Q: What does r²SCAN give for RbSrSb (P6_3/mmc)?
A: The directionally averaged hole effective mass (harmonic mean) is 0.192 mₑ, the VRH shear modulus G is 18.00 GPa, the Young's modulus E in the Hill approximation is 43.77 GPa, the elastic tensor component C11 is 52.19 GPa and the elastic tensor component C12 is 18.89 GPa.

Q: What does AM05 give for Sb4SSe5 (C2/m) (remark: doubtful: it includes the strain energy of another functional's geometry)?
A: The E_form is -0.20 eV/atom.

Task: estimate the PBEsol result for Cs2FeSe2O6 (R-3m).
Answer: lowest Γ-point phonon frequency excluding acoustic modes (imaginary reported as negative) 63.54 1/cm

Q: What does HSE06 give for Al3In2P2Sb3 (Cm) (in the unit cell of Al3In2As2Sb3)?
A: The calculated minimum vertical band gap is 1.227 eV.

Q: What does SevenNet-0 (machine-learned potential) give for La2Pd4Al3Si (P-4m2)?
A: The VRH shear modulus G is 14.88 GPa, the Young's modulus E in the Hill approximation is 42.48 GPa, the elastic tensor component C11 is 120.9 GPa, the elastic tensor component C12 is 72.71 GPa, the elastic tensor component C13 is 91.84 GPa and the elastic tensor component C33 is 124.1 GPa.

Task: estimate the rev-vdW-DF2 result for CrMn3Te8 (R-3m).
Answer: E_form -0.18 eV/atom

Task: estimate the MACE-MPA-0+D3(BJ) (machine-learned potential) result for YBO2Se (Cmc2_1) (+1.2% [010] uniaxial strain).
Answer: energy difference ΔE with respect to the unstrained lattice 0.351 meV per atom and σ (uniaxial, tension positive) 0.481 GPa

Task: estimate the PBEsol result for FeCoMn4 (P2_1/m) (remark: doubtful).
Answer: E_form -0.01 eV/atom

Task: estimate the HSE06 result for YGa (Cmcm) (-2% uniaxial strain along [100]).
Answer: atomic volume 23.9 Å³ per atom
In the lab, unstrained YGa (Cmcm) shows a volume of 23.79 Å³/atom (diffraction).

Q: What does r²SCAN+rVV10 give for Ge2Bi2S5 (P-3m1) (P-3m1 order with 29% unlike pairs)?
A: The a-axis lattice constant is 3.924 Å, the c-axis length is 15.64 Å, the ρ_calc is 5.761 g cm⁻³ and the mean nearest-neighbour (NN) spacing is 2.712 Å.

Q: What does r²SCAN give for Mn2Pd3Ag4Au2 (C2/m) (ferromagnetic (001) planes stacked antiferromagnetically)?
A: The ρ_calc is 11.66 g cm⁻³ and the mean nearest-neighbour (NN) spacing is 2.794 Å.

Q: What does r²SCAN give for Fe2CoNiB4 (Amm2) (biaxial ε_∥ = -0.5%, (010) plane)?
A: The calculated band gap E_g is 0.00 eV.

Task: estimate the r²SCAN+D3(BJ) result for C22H12S2 (P2_1) (P = 4 GPa).
Answer: maximum first-shell bond length around carbon 1.434 Å and volume change -16.32 %

Q: What does PET-OMat-S+D3(BJ) (machine-learned potential) give for C10H8BCl2N2 (P-1)?
A: The atomic volume is 11.0 Å³ per atom.
Experimentally, it has a volume of 11.18 Å³/atom (100 K, diffraction).

Q: What does Stillinger-Weber (force field) give for hexagonal ZnSe (-3% [11-20] uniaxial strain)?
A: The energy difference ΔE with respect to the unstrained lattice is 4.715 meV per atom and the σ (uniaxial, tension positive) is -2.298 GPa.

Task: estimate the HSE06+D3 result for C4O2Se4 (P2_1/c) (P = 3 GPa).
Answer: calculated band gap E_g 3.27 eV

Task: estimate the HSE06 result for FeAl4 (I4/m).
Answer: atomic volume 13.8 Å³ per atom

Task: estimate the mBEEF result for HfIr5Al4 (P4/mmm) (+2.25% [001] uniaxial strain).
Answer: calculated band gap E_g 0.00 eV

Q: What does SCAN give for In2AlAsN4 (Pm)?
A: The calculated band gap E_g is 0.27 eV.

Task: estimate the PET-OMat-S (machine-learned potential) result for CuHgGe2P3As (P1) (remark: without LO-TO splitting).
Answer: highest Γ-point phonon frequency 347 1/cm

Task: estimate the r²SCAN result for CsTiSe2 (C2/c) (remark: doubtful).
Answer: directionally averaged hole effective mass (harmonic mean) 3.999 mₑ

Q: What does PBEsol give for TiGeO4 (I-4)?
A: The bulk elastic modulus is 11 GPa.

Q: What does LDA give for HfSn2WSe8 (P3m1)?
A: The electronic DOS in a window of about ±0.4 eV centered on the Fermi energy is 0.235 states/eV per atom.

Q: What does B3PW91 give for Ga2Al2NP3 (P3m1) (+1.5% [0001] uniaxial strain)?
A: The calculated band gap E_g is 1.22 eV.